Calculated properties

crystal  space group  case  theory  remark  result  experiment
Pnma HfSi(210) on P63mc AlN(11-20)  -  -  r2SCAN+rVV10  -  smallest cross-interface atomic separation 2.16 angstrom; interface dipole Δ 0.542 eV  -
Pt (111) [Fm-3m] on Ge2Sb2Te5 (0001) [P-3m1]  -  -  r2SCAN+rVV10  this method failed a lab check: work of separation  work of separation 1.62 J/m^2  -
trigonal Hg3TiHf2B4  P-3m1  -  PBEsol  -  total magnetic moment per atom 0.00 μB per atom  -
In0.6875Ga0.3125As/In0.3125Al0.6875As0.875Sb0.125 on In0.625Al0.375As(001)  -  -  HSE06 + SOC  -  conduction-band edge of the second layer above that of the first layer 0.864 eV; valence-band edge of the first layer above that of the second layer 0.134 eV; calculated bandgap of the first layer 0.464 eV; calculated bandgap of the second layer 1.46 eV  -
TaON (100) [P21/c] on HfO2 (100) [Pca21], fit 2  -  -  r2SCAN+rVV10  -  work of separation 3.07 J/m^2; smallest cross-interface atomic separation 2.00 angstrom; interface dipole Δ 0.256 eV  -
orthorhombic TeO3  Cmcm  -  derived from HSE06 and from an estimate of the branch point (r2SCAN+rVV10)  -  shifted branch-point energy relative to the conduction band minimum 0.76 eV  -
Pm-3m SrTiO3(110) on Cmm2 V2MoO8(010)  -  -  r2SCAN+rVV10  -  smallest cross-interface atomic separation 1.77 angstrom; interface dipole Δ -1.19 eV  -
D023 Al3Hf  I4/mmm  -  r²SCAN  -  ΔHf -0.44 eV per atom  formation enthalpy -148 kJ/mol (powder, 300 K, high-temperature direct drop calorimetry)
Nb (110) on rock salt-type BaO (001)  -  -  r2SCAN+rVV10  this method failed a lab check: a work of adhesion's change between two substrates  work of separation 1.30 J/m^2; work of adhesion (limited to the metal's work of cohesion) 1.30 J/m^2; contact angle 118 °  -
ScInTeO6  P321  partner: Ag(001)  r²SCAN  -  r2SCAN work of adhesion to Ag(001) 1.04 J/m^2; r2SCAN wetting ratio with Ag(001) 0.52; interface energy γ_int with the (001) face of silver from r²SCAN 1.45 J/m^2  -
CoSi2 (111) [Fm-3m] on Si2N2O (010) [Cmc21]  -  -  r2SCAN+rVV10  this method failed a lab check: work of separation  work of separation 2.04 J/m^2  -
Fm-3m Ir(111) on P21/c MoO2(10-1), fit 2  -  -  r2SCAN+rVV10  -  work of separation 2.49 J/m^2; smallest cross-interface atomic separation 2.00 angstrom; contact potential across the interface 0.750 eV  -
YSF (10-10) [P63/mmc] on CsPbBr3 (010) [Pnma]  -  -  r2SCAN+rVV10  -  work of separation 0.436 J/m^2; smallest cross-interface atomic separation 2.59 angstrom; interface dipole Δ 0.0330 eV  -
In0.625Ga0.375As/Al0.375Ga0.625As0.5Sb0.5 on In0.125Al0.875As(001)  -  -  HSE06 + SOC  -  conduction-band edge of the second layer above that of the first layer 0.894 eV; valence-band edge of the first layer above that of the second layer -0.247 eV; calculated bandgap of the first layer 0.583 eV; calculated bandgap of the second layer 1.23 eV  -
P-3m1 Mg3Sb2(0001) on F-43m InSb(111)B, fit 2  -  -  r2SCAN+rVV10  -  work of separation 0.994 J/m^2; smallest cross-interface atomic separation 2.75 angstrom; interface dipole Δ -0.563 eV  -
P2/c MgWO4(110) on F-43m InP(110)  -  -  r2SCAN+rVV10  -  work of separation 0.457 J/m^2; smallest cross-interface atomic separation 2.15 angstrom; interface dipole Δ -0.267 eV  -